Calculated properties

DFT (PBE) predicts that Li2HgCdO2BrCl (space group Pmma) has a formation energy of -1.19 eV per atom.
r2SCAN meta-GGA gives BeLuNi<sub>4</sub>Sb (space group F-43m) a calculated band gap of 0.00 eV.
r2SCAN meta-GGA gives HoCu₂Si₂ (space group I4/mmm, no. 139) (remark: 4f levels left out) a calculated band gap of 0.00 eV.
r²SCAN+rVV10 gives Cl<sub>4</sub>Na<sub>2</sub>Pb (space group I4/mmm) a net magnetic moment of 0.00 μB per atom.
HSE06 hybrid DFT gives Tl2SnTe5 (space group I4/mcm) a calculated least direct gap of 0.44 eV.
PBE+U gives PbFe2F6 (space group Fddd) a volume of 15.8 Å³ per atom.
r2SCAN meta-GGA gives FeN<sub>2</sub>Sm (space group P3<sub>1</sub>21) a density of 7.01 g/cm³ and an energy above competing phases of 13 meV/atom.
r2SCAN meta-GGA predicts that Ti6InAlN2 (space group P4/mmm) has a largest atomic moment of 0.12 μB, a magnetisation of 0.07 T, a size of the spin polarisation at Fermi level of 16 % and a lead of parallel spins over the best other order of 1 meV per magnetic atom.
r2SCAN meta-GGA predicts that IrSr (space group P6<sub>3</sub>/mmc) has a density of 8.46 g/cm³, an energy above competing phases of -69 meV/atom, a cohesive energy of 4.82 eV/atom and a states at Fermi level of 0.26 per eV per atom.
optB86b-vdW gives BaBi<sub>2</sub>Sb (space group P-3m1) a formation energy of -0.53 eV per atom.
r2SCAN meta-GGA gives Pt<sub>2</sub>Si<sub>2</sub>U (space group P4/nmm) a formation energy of -0.97 eV per atom.
r²SCAN+rVV10 gives I<sub>2</sub>SSc<sub>2</sub> (space group R-3m) a density of 4.78 g/cm³, an energy above competing phases of -32 meV/atom, a cohesive energy of 4.58 eV/atom and a states at Fermi level of 0.29 per eV per atom.
r²SCAN+U predicts that Mn2O3 (space group R3) has a volume of 10.0 Å³ per atom. In experiments on Mn2O3 (Ia-3), the volume is 10.45 Å³/atom (diffraction).
r2SCAN meta-GGA gives AsCl<sub>6</sub>Cs<sub>3</sub> (space group R-3c) a density of 2.99 g/cm³, an energy above competing phases of 25 meV/atom and a cohesive energy of 2.99 eV/atom.
DFT (PBE) gives MoNi7 (space group Fm-3m) a largest atomic moment of 0.74 μB, a magnetisation of 0.21 T, a size of the spin polarisation at Fermi level of 26 % and a lead of parallel spins over the best other order of 20 meV per magnetic atom.
r²SCAN+rVV10 predicts that arsenopyrite-type RuSbTe (space group P21/c) has a calculated band gap of 0.71 eV. Experimentally, it has a band gap of 0.5 eV.
r2SCAN meta-GGA predicts that cubic lanthanum oxide fluoride (space group F-43m) has a formation energy of -4.11 eV per atom. Experiment gives LaOF (R-3m) a formation enthalpy of -1211 kJ/mol (powder, 298 K, oxide melt drop solution calorimetry).
r²SCAN+rVV10 gives calcium iodate (space group P-3) a net magnetic moment of 0.00 μB per atom.
HSE06 hybrid DFT predicts that wurtzite beryllium telluride has a calculated band gap of 2.89 eV. In experiments on BeTe (F-43m), the band gap is 2.8 eV.
PBEsol+DMFT at 600 K with a fixed double counting, paramagnetic predicts that AsFe<sub>7</sub> (space group Im-3m) (double counting: fixed, kelvin: 600) has a paramagnet's gap by DMFT of 0.0 eV, a paramagnet's largest lasting local moment along one axis by DMFT of 2.3 μB and a largest instantaneous local moment along one axis by DMFT of 2.61 μB.
r²SCAN+U predicts that F<sub>2</sub>FeO<sub>4</sub>S (space group P4/n) has a largest atomic moment of 3.25 μB, a magnetisation of 0.00 T and a lead of parallel spins over the best other order of -6.1 meV per magnetic atom.
DFT (PBE) gives LiS<sub>2</sub>Sn (space group R-3m) a shear modulus of 28 GPa and a Young's modulus of 71 GPa.
HSE06 hybrid DFT gives BaF<sub>6</sub>HgPb (space group P3m1) a calculated band gap of 3.62 eV.
HSE06 hybrid DFT predicts that Cs2SbCl6 (space group P4/mmm) has a calculated band gap of 0.17 eV.
r2SCAN meta-GGA predicts that BaGdNaO<sub>6</sub>W (space group F-43m) has a density of 6.78 g/cm³, an energy above competing phases of 50 meV/atom and a cohesive energy of 6.10 eV/atom.
HSE06+D3 gives sodium bismuth disulfide (space group I4<sub>1</sub>/amd) a formation energy of -0.86 eV per atom.
HSE06 hybrid DFT gives PtS2 (space group P63mc) a calculated band gap of 1.38 eV. In experiments on PtS2 (P-3m1), the band gap is 0.7 eV (powder, quoted from Hulliger).
r²SCAN+U+rVV10 gives CrCsF<sub>3</sub> (space group C2/c) a density of 4.33 g/cm³ and an energy above competing phases of 96 meV/atom.
r2SCAN meta-GGA predicts that strontium imide (space group Pnma) has a volume of 14.0 Å³ per atom.
DFT (PBE) gives Li<sub>7</sub>SiZn (space group P-3m1) a volume of 15.7 Å³ per atom.
r²SCAN+rVV10 predicts that Rb2LiVO4 (space group Cmc21) has a bulk modulus of 42 GPa.
r2SCAN meta-GGA predicts that BiCl<sub>2</sub>LaSr (space group P3m1) has a shear modulus of 21 GPa and a Young's modulus of 53 GPa.